First-principles data

crystal  symmetry  system  functional  remark  result  measured
lead tin zirconium oxide (PbSnZr2O6)  P4/mmm, tetragonal  -  LDA  -  cell volume per atom 14 A^3/atom  -
TiBi2AlO6  R-3  +1.2% biaxial strain in the (0001) plane  r2SCAN  -  DOS near E_F (about ±0.2 eV) 0.269 states/eV per atom  -
scandium gold germanide (ScAuGe)  P4_222, tetragonal  -  WC  -  theoretical band gap E_g 0.0 eV  -
As5 In8 Sb3  Pm, monoclinic  -  PET-OMat-S (machine-learned potential)  -  formation energy -0.2 eV per atom  -
Cr3 O8 Si1  Pmmm, orthorhombic  under uniaxial strain of +0.8% in the [001] direction  PBE  -  cell volume per atom 9 A^3/atom  -
SiO2  P6222  +0.5% uniaxial strain along [1-100]  AM05  -  elastic strain energy 0.172 meV/atom; uniaxial stress (+ tensile, − compressive) 0.660 GPa  -
YZrCo4 intermetallic  F-43m, cubic  pressurized to 15 GPa  PBEsol  -  DOS near E_F (about ±0.2 eV) 0.988 states/eV per atom  -
NaSn2 intermetallic  I4/mmm, tetragonal  -  PBE+D3  doubtful  average Fermi velocity 8.316 10⁵ m/s  -
P2 Se5  Fdd2, orthorhombic  +1.2% (100) biaxial strain  PBEsol  -  CBM effective mass 0.52 m₀  -
RuNiCuAl3 intermetallic  Amm2, orthorhombic  -  r2SCAN  -  crystallographic density D_x 6.659 g cm⁻³; average nearest-neighbor distance 2.519 Å; a-axis lattice constant 3.003 Å; lattice parameter b 4.090 Å; c lattice constant 12.36 Å; mean distance between the ruthenium site and the 8 closest atoms 2.546 Å  -
Ge1 Mg1 Na2 O4  C2/m, monoclinic  -  LDA  -  theoretical lowest direct band-gap energy E_dir 2.724 eV  -
3C-SiC  -  -  vdW-DF-cx  -  cell volume per atom 11 A^3/atom  volume = 10.35 Å³/atom (diffraction)
lutetium chloride (LuCl3)  -  free-standing 2D crystal  PW91  -  E_vac − E_CBM 3.0 eV  -
Mo1 Se1 Te1  -  free-standing 2D crystal, biaxial in-plane strain ε = +1.2%  MACE-MPA-0 (machine-learned potential)  without LO-TO splitting  highest Γ-point phonon frequency 299 1/cm  -
Ge1 La2 Mg1 O6  P4/mmm, tetragonal  -  PBEsol  -  formation energy -2.9 eV per atom  -
WVS3Te  Pmn21  -  r²SCAN+rVV10  doubtful  DOS near E_F (about ±0.4 eV) 0.441 states/eV per atom  -
indium gallium aluminum phosphide (In2GaAl3P6)  P-4m2, tetragonal  -1% (110) biaxial strain  optB88-vdW  -  reciprocal of the direction-averaged inverse hole effective mass 0.269 m₀  -
tungsten vanadium selenide (WVSe4)  P-6m2, hexagonal  -  r2SCAN  -  theoretical band gap E_g 0.0 eV  -
Al6 As1 N3 P2  P3m1, trigonal  -  MACE-MPA-0 (machine-learned potential)  -  wavenumber of the lowest-lying optical phonon at the Brillouin zone centre (negative if imaginary) 59.91 1/cm  -
zirconium oxide (ZrO2)  Pca2_1, orthorhombic  -  PBEsol  -  static dielectric constant ε_0 26  ZrO2 (phase not stated): static permittivity = 25 (approximate value)
MnCoIn intermetallic  F-43m, cubic  -  PBEsol  -  DOS near E_F (about ±0.2 eV) 1.283 states/eV per atom; average Fermi velocity 2.220 10⁵ m/s; degree of spin polarisation around E_F -66.69 %; largest atomic spin magnetic moment 3.426 Bohr magnetons  -
α-Ga2O3  R-3c, rhombohedral  +1% (0001) biaxial strain  PBE  -  (0001) out-of-plane strain -0.695 %  -
Ta2W3Mo  Cmm2  -  MACE-MPA-0 (machine-learned potential)  -  cell volume per atom 17 A^3/atom  -
Hf5Zr5Pt6  Amm2  +1.5% biaxial strain in the (001) plane, other dimensions held  PBEsol  -  DOS near E_F (about ±0.4 eV) 0.988 states/eV per atom; elastic strain energy 9.367 meV/atom; average in-plane stress (tensile positive) 5.179 GPa  -